Simulation summary

Crystal  Space group  System  Functional  Result  experimental value
RuCo4Si5  P4/mmm  Ni substituting for Co (next to 5 Co, 1 Ru and 8 Si), 1 in 16  DFT (PBEsol)  a 2.845 Å; length of lattice vector c 13.38 Å; ⟨dNN⟩ (dopant site, 14-fold coordination) 2.574 Å; change in average atomic volume 0.254 %  -
tetragonal MgNbGa2  P4/mmm  -  r2SCAN meta-GGA  a 4.113 Å; length of lattice vector c 3.890 Å  -
monoclinic tantalum ditelluride  C2/m  -  r2SCAN+D3(BJ)  a 14.82 Å; cell length b 3.660 Å; length of lattice vector c 9.452 Å; lattice parameter β (conventional cell) 111.4 degrees  a = 14.76, b = 3.63, c = 9.32 Å (X-ray diffraction at room temperature, on the paper's own axes)
Ti2VMo5N4  Pmm2  -  r2SCAN meta-GGA  a 4.192 Å; cell length b 4.236 Å; length of lattice vector c 7.955 Å  -
tetragonal Sc2NbSi2  P4/mbm  Nb-site W (WNb), sublattice concentration 1/6  r2SCAN meta-GGA  a 6.851 Å; length of lattice vector c 3.792 Å; ⟨dNN⟩ (dopant site, 4-fold coordination) 2.677 Å; change in average atomic volume -0.835 %  -
Cu2ZnGaTe4  I-42m  Fe substituting for Zn, 1 in 4  r2SCAN meta-GGA  a 5.965 Å; length of lattice vector c 12.12 Å; ⟨dNN⟩ (dopant site, 4-fold coordination) 2.602 Å; change in average atomic volume -0.058 %  -
monoclinic TiAg4  C2/m  -  r2SCAN meta-GGA  a 9.196 Å; cell length b 3.980 Å; length of lattice vector c 6.500 Å  -
orthorhombic TiAl2  Cmmm  Al-site Sn (SnAl) (site 1 of 3), sublattice concentration 1/24  r2SCAN meta-GGA  a 3.935 Å; cell length b 12.15 Å; length of lattice vector c 3.993 Å; ⟨dNN⟩ (dopant site, 12-fold coordination) 2.865 Å; change in average atomic volume 1.355 %  -
KCr3O8  P-1  -  HSE06 hybrid DFT  a 5.150 Å; cell length b 5.150 Å; length of lattice vector c 7.763 Å  -
monoclinic AlB5N6  C2  B-site Ge (GeB) (site 2 of 3), sublattice concentration 1/20  r2SCAN meta-GGA  a 8.441 Å; cell length b 3.804 Å; length of lattice vector c 5.331 Å; ⟨dNN⟩ (dopant site, 4-fold coordination) 1.845 Å; change in average atomic volume 3.073 %  -
monoclinic TiS3 (titanium trisulfide)  P2_1/m  S-site Pb (PbS) (site 3 of 3), sublattice concentration 1/24  r2SCAN+rVV10  a 5.089 Å; cell length b 3.376 Å; length of lattice vector c 8.916 Å; ⟨dNN⟩ (dopant site, 4-fold coordination) 2.896 Å; change in average atomic volume 2.420 %  -
BaCaS2  P63/mmc  -  r2SCAN meta-GGA  a 4.217 Å; length of lattice vector c 14.30 Å  -
monoclinic GaAl4P2As3  Cm  Al-site Zn (ZnAl) (site 3 of 4), sublattice concentration 1/12  r2SCAN meta-GGA  a 13.11 Å; cell length b 3.949 Å; length of lattice vector c 9.672 Å; ⟨dNN⟩ (dopant site, 4-fold coordination) 2.414 Å; change in average atomic volume -0.153 %  -
monoclinic YCuAl2  C2/m  -  r2SCAN meta-GGA  a 9.432 Å; cell length b 5.445 Å; length of lattice vector c 8.940 Å  -
cubic TiFeTe  F-43m  Te-site Cl (ClTe), sublattice concentration 1/16  r2SCAN meta-GGA  a 5.834 Å; ⟨dNN⟩ (dopant site, 4-fold coordination) 2.481 Å; change in average atomic volume -0.504 %  -
tetragonal K2NbCl6 (potassium hexachloroniobate(IV))  P4/mnc  -  r2SCAN meta-GGA  a 6.920 Å; length of lattice vector c 10.21 Å  -